{"compound": "Mo3 O8 Zn2", "space_group": "P6₃mc, No. 186", "method": "optB86b-vdW", "theoretical E_g^dir [eV]": 1.69, "measured": "smallest direct gap 1.9 eV (single crystal, photoelectrochemical photocurrent spectrum)"}
{"compound": "calciotantite (CaTa₄O₁₁)", "method": "r²SCAN", "theoretical bandgap [eV]": 4.09, "measured": "band gap 4.4 eV (powder)"}
{"compound": "P2Se5", "space_group": "P21/c", "system": "on the r2SCAN+rVV10 structure", "method": "evGW0", "theoretical bandgap [eV]": 2.49}
{"compound": "gamma'-MoC", "method": "HSE", "volume [Å3/atom]": 10.2}